Crystal; Symmetry; Case; Theory; Result; lab value
Ne (neon); Pm-3n; -; HSE06+D3; calculated smallest direct gap 14.42 eV; Ne (solid, Fm-3m): band gap = 21.5 eV (4.2 K, exciton absorption series limit)
CdTe3Zn2; C2221; -; hybrid DFT (HSE06); calculated smallest direct gap 1.925 eV; -
Al2GeTe; I-42d; -; hybrid DFT (HSE06); calculated smallest direct gap 1.631 eV; -
GePbS6Se2Zr2; Cm; pressure: 1.5 GPa; rVV10; calculated smallest direct gap 0.747 eV; -
defect zinc-blende P4Si3; -; -; hybrid DFT (HSE06); calculated smallest direct gap 1.123 eV; -
LiNOSi; R3m; -; DFT (r2SCAN); calculated smallest direct gap 5.306 eV; -
BaO8SSeSr; P3m1; -0.5% biaxial strain parallel to (10-10); hybrid DFT (HSE06); calculated smallest direct gap 6.223 eV; -
BeTe (beryllium telluride); P42/mnm; pressure: 4 GPa; RS-DDH; calculated smallest direct gap 2.849 eV; BeTe (F-43m) at ambient pressure: smallest direct gap = 4.2 eV
Cs2Na2SeTe; P4mm; -; hybrid DFT (HSE06); calculated smallest direct gap 2.898 eV; -
Sr4ZnCdAs4; Cm; -; hybrid DFT (HSE06); calculated smallest direct gap 1.278 eV; -
GaLaSe2; P21; +3% biaxial strain parallel to (001); TASK; calculated smallest direct gap 1.601 eV; -
NaBiTi2O6 (bismuth sodium titanate); R3; lattice fixed to that of NaBiHf2O6; hybrid DFT (HSE06); calculated smallest direct gap 4.416 eV; unstrained Bi0.5Na0.5TiO3 (rhombohedral perovskite, R3c): band gap = 3.3 eV
Si2SeS2; Cc; on the lattice of Ge2SeS2; revPBE0; calculated smallest direct gap 3.702 eV; -
hexagonal gallium(III) sulfide; -; -1% biaxial strain parallel to (11-20); DFT (r2SCAN); calculated smallest direct gap 2.363 eV; unstrained Ga2S3 (Cc): band gap = 3.4 eV
CaIPSr; R3m; -; hybrid DFT (HSE06); "calculated smallest direct gap 2.632 eV; hole mass (harmonic mean over directions) 0.727 m_e"; -
CdMgSTe; R3m; -1% biaxial strain parallel to (0001); DD-r2SCANH; calculated smallest direct gap 1.967 eV; -